DFT results

Q: What does r2SCAN give for LiCdH2 (space group P4/mmm) (at 10 GPa)?
A: The a is 3.777 Å, the cell length c is 2.827 Å, the density is 4.998 g/cc, the mean nearest-neighbour distance is 2.006 Å, the minimum distance from Cd to its nearest neighbors is 1.888 Å and the largest Cd–ligand distance in the first coordination shell is 1.888 Å.

Q: What does PBE+D3(BJ) give for W3MoS4Se4 (space group Cm, No. 8)?
A: The cell volume per atom is 18.7 Å3/atom.

Task: estimate the PBE+SOC result for SnSi2Ge3 (space group P3m1, No. 156) (+2.4% uniaxial strain along [1-100], other dimensions held).
Answer: density of states N(E) averaged over approximately EF ± 0.2 eV 0.028 states/eV per atom

Task: estimate the PBEsol result for a freestanding sheet of GeSb2Se2Te2 (+1.2% biaxial strain in its plane) (remark: doubtful).
Answer: electron affinity 4.08 eV

Task: estimate the PBEsol result for PtIrGe2 (space group Pmc21) (-1.6% biaxial strain in the (001) plane).
Answer: density of states N(E) averaged over approximately EF ± 0.2 eV 0.178 states/eV per atom, ΔE vs. the undeformed cell 7.571 meV/atom and mean in-plane normal stress in the tension-positive convention -4.711 GPa

Q: What does PBE give for hafnium germanate (space group P-4m2, No. 115)?
A: The electron effective mass is 0.24 m_e.

Task: estimate the PBE result for KLiHI (space group P4mm, No. 99) (-1.5% biaxial strain in the (100) plane).
Answer: ΔE vs. the undeformed cell 1.782 meV/atom and mean in-plane normal stress in the tension-positive convention -0.619 GPa

Q: What does PBE+D3(BJ) give for Ga2TeSe (space group P3m1, No. 156)?
A: The E_rel (reference: P-6m2 ordering, 30% unlike pairs) is -0.011 meV/atom.

Measurements on BaMnSb2 (I4/mmm) find an ordered moment of 3.95 μB (for Mn, at 4 K, by neutron diffraction, on a single crystal).
Task: estimate the AM05 result for BaMnSb2 (space group I4/mmm, No. 139) (+0.75% uniaxial strain along [110]).
Answer: largest local magnetic moment (spin contribution) 4.081 μB

As measured, unstrained Ge (Fd-3m) has a volume of 22.64 Å³/atom (298 K, diffraction).
Task: estimate the Tersoff (force field) result for 4H-germanium (+3% biaxial strain in the (10-10) plane).
Answer: cell volume per atom 23.7 Å3/atom

Task: estimate the PBEsol result for CuPt-type InAlP2.
Answer: cell volume per atom 22.8 Å3/atom

Task: estimate the PBE+D3 result for Cd3ZnSSe3 (space group Cm) (+3% biaxial strain in the (001) plane).
Answer: calculated smallest direct gap 0.566 eV

Q: What does LDA give for ReRh (space group P4/mmm, No. 123) (+2% uniaxial strain along [110], other dimensions held)?
A: The density of states N(E) averaged over approximately EF ± 0.2 eV is 1.016 states/eV per atom and the Fermi velocity averaged over the Fermi surface is 4.838 10⁵ m/s.

Task: estimate the PBE result for Ru3Rh (space group P-6m2, No. 187) (-0.5% biaxial strain in the (0001) plane).
Answer: density of states N(E) averaged over approximately EF ± 0.2 eV 0.895 states/eV per atom, Fermi velocity averaged over the Fermi surface 5.233 10⁵ m/s, ΔE vs. the undeformed cell 1.189 meV/atom and mean in-plane normal stress in the tension-positive convention -3.076 GPa

Task: estimate the PBE result for Mn2FeP12 (space group P-1, No. 2).
Answer: largest local magnetic moment (spin contribution) 0.730 μB

Task: estimate the PBE0@PBE result for In3AlN4 (space group Pm, No. 6) (+2% uniaxial strain along [100], other dimensions held).
Answer: calculated smallest direct gap 1.826 eV

In experiments on unstrained AlN (adamantine, P63mc), the band gap is 6.2 eV (300 K).
Task: estimate the PBE+D4 result for AlN (space group Fm-3m) (-0.8% biaxial strain in the (111) plane).
Answer: calculated VBM–CBM gap 4.74 eV

Q: What does MACE-MPA-0 (machine-learned potential) give for HfZrNbGeO8 (space group I-4, No. 82)?
A: The stiffness matrix element C44 is 37.58 GPa.

Task: estimate the LDA result for VSnSe4 (space group P-3m1, No. 164) (-3.6% biaxial strain in the (0001) plane, other dimensions held) (remark: doubtful: the average over energy may be far from the value at the Fermi level itself, and can even change the other way).
Answer: density of states N(E) averaged over approximately EF ± 0.2 eV 0.462 states/eV per atom

Task: estimate the LDA result for a sheet of GeSc2Se4 (+1.5% biaxial strain in its plane).
Answer: ΔE vs. the undeformed cell 3.511 meV/atom and average in-plane stress σ2D (+ tensile, − compressive) 2.218 N/m

Q: What does LDA give for hafnium orthosilicate (space group P321, No. 150)?
A: The reciprocal of the direction-averaged inverse hole effective mass is 1.415 m_e.

Q: What does PBE+U give for Sr2Mg2NiF10 (space group C2/m, No. 12)?
A: The calculated E_CBM − E_VBM over the mesh k-points only (may exceed the true Eg, taken as 0 if below 0.1 eV) is 5.84 eV.

Q: What does PBE give for Zr5NiPb3 (space group P6_3/mcm, No. 193)?
A: The largest local magnetic moment (spin contribution) is 0.000 μB.

Task: estimate the GFN1-xTB (tight binding) result for ZrTi4N5 (space group I4/m) (-2.4% uniaxial strain along [100]).
Answer: ΔE vs. the undeformed cell 5.205 meV/atom and uniaxial stress (+ tensile, − compressive) -7.878 GPa